Simulation summary

According to QSGW, tetragonal La5AgSe8 (space group I-4, #82) has a minimum direct band gap (QSGW) of 2.89 eV.
According to DFT-r2SCAN, the (10-11) surface of V4Pt2CN (space group P-3m1) has a surface formation energy of 2.26 J/m².
At the r2SCAN+rVV10 level, monoclinic Ca2Ir2Ga (space group C2/c, #15) shows a magnetization M of 0.00 μB/atom.
According to DFT-HSE06, the neutral O vacancy in perovskite YTiO3 has a vacancy-induced Δμ_tot of 0.00 Bohr magnetons.
In the lab, Y5Si4 (phase not stated) shows a density of 4.51 g/cm³ (X-ray). According to DFT-r2SCAN, Y5Si4 (space group Pnma) has a ρ_calc of 4.40 g/cm^3, a cohesive energy of 5.20 eV per atom and a total DOS at the Fermi energy of 0.697 per eV per atom.
In experiments on Sb2Se2S (alloy, Pnma), the band gap is 1.25 eV (nanostructure, optical absorption). According to DFT-HSE06, orthorhombic Sb2Se2S (space group Pnma, #62) has a theoretical min. direct gap of 1.71 eV.
At the DFT-r2SCAN level, tetragonal AgZn2InO4 (space group I-42m, #121) shows a formation energy from the elements of -1.28 eV per atom.
At the a learned potential, on slabs that it relaxed and DFT didn't level, hexagonal magnesium boronitride (space group P63/mmc, #194) shows a mean surface energy γ of the equilibrium morphology (slabs relaxed by ML force field, not by DFT) of 1.41 J/m², a surface area share of the dominant form in the equilibrium morphology (slabs relaxed by ML potential, not DFT) of 53 %, an equilibrium morphology flatness from MLFF-optimised slabs without DFT re-optimisation of 1, an elongation of the equilibrium crystal shape from slabs relaxed with a machine-learned potential rather than DFT of 1.884 and a Wulff shape sphericity (MLIP-relaxed slabs, no DFT relaxation) of 0.90.
According to r2SCAN+rVV10, orthorhombic CaSn2O3 (space group Pnma, #62) has a formation energy from the elements of -2.04 eV per atom.
According to DFT-HSE06, orthorhombic TbTiTaO6 (space group Pmn21, #31) (remark: 4f levels left out) has a theoretical min. direct gap of 4.77 eV and a theoretical energy gap including spin-orbit interaction of 4.72 eV.
At the r2SCAN+rVV10 level, a (1 1 0)-oriented surface of cubic Th3Ni3Sb4 (space group I-43d, #220) (treated as non-magnetic) shows a surface formation energy of 1.62 J/m².
According to the study of a defect in DD-RSH-CAM (with r2SCAN's lattice and size correction), a Ca-on-Mg antisite defect in trigonal Ca2MgO3 (space group P-3m1, #164) has a depth of the defect donor level below the conduction band edge (DD-RSH-CAM functional) of 6.32 eV and a DD-RSH-CAM energy separation between the deepest defect level and the nearer of the VBM and CBM of 1.26 eV.
When Pb2WO5 (C2/m) is measured, the band gap is 3.9 eV (powder, UV/Vis reflectance absorption edge). When Pb2WO5 (C2/c) is measured, the band gap is 3.4 eV (powder, UV/Vis reflectance edge). At the DFT-HSE06 level, monoclinic Pb2WO5 (space group C2/m, #12) shows a theoretical min. direct gap of 4.29 eV and a theoretical energy gap including spin-orbit interaction of 3.88 eV.
According to DFT-r2SCAN, rhombohedral HfMoC2 (space group R-3m, #166) has an average volume per atom of 11.3 Å3/atom.
According to DFT-r2SCAN, orthorhombic CsLaZnTe3 (space group Cmcm, #63) has a modulus of elasticity in shear of 8 GPa and a Young's modulus E of 20 GPa.
According to DFT-r2SCAN, a (1 0 0)-oriented surface of monoclinic Fe7Al3 (space group C2/m, #12) has a surface formation energy of 2.22 J/m².